r²SCAN+U predicts that 2H-BaNiO3 (space group P6_3/mmc) has a V/N of 13 Å^3/atom. In experiments on it, the volume is 13.20 Å³/atom (diffraction). DFT-r2SCAN predicts that CeNa6O5 (space group Cmcm) has a V/N of 14 Å^3/atom. DFT-r2SCAN predicts that BiInO4 (space group Cmmm) has a V/N of 13 Å^3/atom. DFT-r2SCAN gives InNb3O9 (space group P2_1) a V/N of 12 Å^3/atom. r²SCAN+U+rVV10 predicts that Mg2O3V (space group P-3m1) has a V/N of 9 Å^3/atom. DFT-HSE06 predicts that 4H-BaMnO3 (space group P63/mmc) has a V/N of 13 Å^3/atom. In the lab, BaMnO3 (R-3m) shows a volume of 12.93 Å³/atom (diffraction). DFT-r2SCAN gives GeTi (space group Pnma) a V/N of 16 Å^3/atom. r²SCAN+U predicts that CaMo2O4 (space group Fd-3m) has a V/N of 14 Å^3/atom. DFT-r2SCAN predicts that As2Cu2Sc (space group P-3m1) has a V/N of 17 Å^3/atom. DFT-r2SCAN predicts that Li5GaF8 (space group P4332) has a V/N of 10 Å^3/atom. DFT-r2SCAN gives GaNbO6Sr2 (space group I4/m) a V/N of 12 Å^3/atom. r²SCAN+U gives O6TiV2 (space group Cm) a V/N of 11 Å^3/atom. DFT-r2SCAN predicts that B4Mn (space group Pnnm) has a V/N of 7 Å^3/atom. In experiments on B4Mn (C2/m), the volume is 7.33 Å³/atom (diffraction). DFT-r2SCAN gives AgVCl5 (space group P-1) a V/N of 24 Å^3/atom. DFT-r2SCAN gives CaAl4Si2O10(OH)2 (space group Cc) a V/N of 10 Å^3/atom. DFT-r2SCAN gives Al2C2Th3 (space group I4/mmm) a V/N of 21 Å^3/atom. DFT-r2SCAN predicts that GaNd2Te (space group Cmcm) has a V/N of 29 Å^3/atom. DFT-r2SCAN gives Cr2Li2O7 (space group C2/c) a V/N of 13 Å^3/atom. DFT-r2SCAN predicts that Li2PtH6 (space group Fm-3m) has a V/N of 8 Å^3/atom. DFT-r2SCAN predicts that palmierite-type Ba3Nb2O8 (space group R-3m) has a V/N of 17 Å^3/atom. In the lab, Ba3Nb2O8 (R-3m) shows a volume of 17.29 Å³/atom (diffraction). DFT-r2SCAN predicts that MnFe3Al4 (space group P4/mmm) (no spin) has a V/N of 12 Å^3/atom. DFT-r2SCAN gives scheelite-type O4ScV a V/N of 10 Å^3/atom. Experimentally, O4ScV (I41/amd) has a volume of 11.72 Å³/atom (diffraction). r²SCAN+rVV10 predicts that C6H14N4 (space group C2/c) has a V/N of 8 Å^3/atom. When it is measured, the volume is 8.75 Å³/atom (120 K, diffraction). DFT-r2SCAN gives BFeNb (space group P-62m) a V/N of 11 Å^3/atom. Experiment gives it a volume of 11.22 Å³/atom (diffraction).